When B2Te5 in I4/m is calculated with r²SCAN+D4, the calculated smallest direct gap is 1.186 eV.
We ran PW91 on tetragonal MnPd2Sb in No. 123 (↑↓↑↓ spin stacking of (110) planes) and found that its net magnetic moment is 0.0 μB per atom. As measured, MnPd2Sb (L21) has a saturation moment per atom of 1.1 μB (spontaneous magnetisation at 4.2 or 5 K).
We ran optB86b-vdW on monoclinic In4Ga2P3As3 in No. 8 (-1.5% (001) biaxial strain, out-of-plane dimension fixed) and found that its mean electron effective mass is 0.04 electron masses.
When rhombohedral InAlS3 in No. 161 is calculated with optB86b-vdW, the calculated band gap is 1.7 eV.
We ran MEAM (force field) on cubic TiCo in No. 221 (-1.5% (001) biaxial strain) (remark: without LO-TO splitting) and found that its highest zone-center phonon frequency is 311 cm⁻¹.
We ran DFT-PBEsol on monoclinic ZrTiO4 in No. 11 (external pressure of 6 GPa) (remark: doubtful: the cell's symmetry or starting geometry may have kept it from a lower structure) and found that its mean electron effective mass is 1.01 electron masses.
When cubic SiCu3 in No. 221 (lattice parameters set to PtCu3 values) is calculated with MACE-MPA-0 (machine-learned potential) (remark: without LO-TO splitting), the highest zone-center phonon frequency is 206 cm⁻¹.
We ran DFT-r2SCAN on monoclinic Ga2Al2PAs3 in No. 8 (+2% strain applied along the [100] axis) and found that its volume is 22 Å³ per atom.
We ran DFT-r2SCAN on a sheet of BN (in-plane ε_xx = ε_yy = -0.75%) and found that its ionization potential is 6.0 eV.
When tetragonal ZrGeO4 in No. 119 (+3% (110) biaxial strain, out-of-plane dimension fixed) is calculated with rigid-ion Morse (force field) (remark: doubtful: it relaxed to a cell whose proportions differ from the given one's by over 8%), the energy relative to the unstrained cell is 29.90 meV/atom and the mean in-plane stress, positive in tension is 12.15 GPa.
We ran DFT-PBEsol on hexagonal GaP in No. 187 and found that its bulk modulus is 85 GPa. In the lab, GaP (zincblende, F-43m) shows a bulk modulus of 87.4 GPa (EXAFS).
We ran MACE-MPA-0 (machine-learned potential) on trigonal NbSiC2 in No. 156 and found that its shear modulus (Hill average) is 46.45 GPa, its Young's modulus (Hill average) is 125.2 GPa, its elastic constant C11 is 237.5 GPa, its elastic constant C12 is 103.2 GPa, its elastic constant C13 is 111.9 GPa and its elastic constant C33 is 141.5 GPa.
We ran DFT (LDA) on a sheet of SnGeSe4 (in-plane ε_xx = ε_yy = +2.4%) (remark: doubtful: the gap is so narrow that the bands may be inverted) and found that its mean electron effective mass is 0.38 electron masses.
We ran r²SCAN0 on tetragonal TlAlH4 in No. 123 and found that its calculated band gap is 1.6 eV.
When rhombohedral GaAlO3 in No. 161 (+1.5% (0001) biaxial strain) is calculated with DFT-PBEsol, the strain normal to the (0001) plane is -0.922 %.
We ran DFT-r2SCAN on PtCu6 in R-3m and found that its lattice constant a is 2.616 Å, its lattice constant c is 43.48 Å, its density is 11.14 g/cm³, its mean distance to the nearest neighbour is 2.528 Å, its shortest distance from Cu to its first shell of neighbours is 2.510 Å and its longest distance from Cu to its first shell of neighbours is 2.679 Å.
We ran DFT-PBEsol on TaNbMo2Ir4Si4 in Pm (-0.8% biaxial strain in the (001) plane) and found that its net magnetic moment is 0.1 μB per atom.
We ran DFT-PBEsol on Ca3Zn4P4 in Immm and found that its volume is 18 Å³ per atom.
When cubic AlGa3P4 in No. 215 (+3% (001) biaxial strain, out-of-plane dimension fixed) is calculated with DFT-PBEsol, the energy relative to the unstrained cell is 20.07 meV/atom and the mean in-plane stress, positive in tension is 5.128 GPa.
When orthorhombic SnGe2SiO8 in No. 65 is calculated with WC, the calculated band gap is 1.7 eV.
We ran Tersoff (force field) on trigonal SiGe in No. 156 (-2% strain applied along the [0001] axis) (remark: without LO-TO splitting) and found that its highest zone-center phonon frequency is 519 cm⁻¹. In experiments on Si0.5Ge0.5 (diamond-type random alloy, Fd-3m), the highest zone-centre phonon is 490 cm⁻¹ (film, 300 K, Raman scattering).
When Cs2AuMnCl6 in P-3m1 is calculated with DFT-PBE, the net magnetic moment is 0.4 μB per atom.
We ran TPSS on a sheet of C (in-plane ε_xx = ε_yy = -0.5%) and found that its work function is 4.1 eV.
We ran DFT-PBE on orthorhombic Ga3AsSb2 in No. 44 and found that its lattice constant a is 4.288 Å, its lattice constant b is 12.85 Å, its lattice constant c is 6.053 Å, its density is 5.253 g/cm³ and its mean distance to the nearest neighbour is 2.561 Å.
When rhombohedral CaSb2TiS6 in No. 146 is calculated with SevenNet-l3i5 (machine-learned potential), the elastic constant C44 is 12.79 GPa, the Poisson's ratio (Hill average) is 0.321, the longitudinal speed of sound in a polycrystal is 3.439 km/s, the transverse speed of sound in a polycrystal is 1.765 km/s and the elastic Debye temperature is 202.1 K.
When orthorhombic In2ClBr in No. 38 is calculated with DFT-PBEsol, the mean electron effective mass is 0.20 electron masses.
We ran DFT-PBEsol on hexagonal Ni6Si2Ge in No. 174 (external pressure of 20 GPa) and found that its density of states within about 0.2 eV of the Fermi level is 0.401 states/eV per atom.
We ran DFT-PBE on LiH in Fm-3m (-3% uniaxial strain along [110]) (remark: without LO-TO splitting) and found that its highest zone-center phonon frequency is 652 cm⁻¹. In experiments on unstrained LiH (Fm-3m), the highest zone-centre phonon is 592.4 cm⁻¹.
When tetragonal BaPbGe2O6 in No. 123 is calculated with SevenNet-0 (machine-learned potential), the formation energy is -1.7 eV per atom.
We ran DFT-PBEsol on In3AsSb2 in I-4m2 and found that its lattice constant a is 4.519 Å, its lattice constant c is 19.07 Å, its density is 5.655 g/cm³ and its mean distance to the nearest neighbour is 2.743 Å.
When trigonal SiSSe in No. 156 is calculated with PBE+D3(BJ), the static dielectric constant is 14.
When orthorhombic PtPdSi2 in No. 26 (-0.75% strain applied along the [010] axis) is calculated with MACE-MPA-0 (machine-learned potential), the volume is 15 Å³ per atom.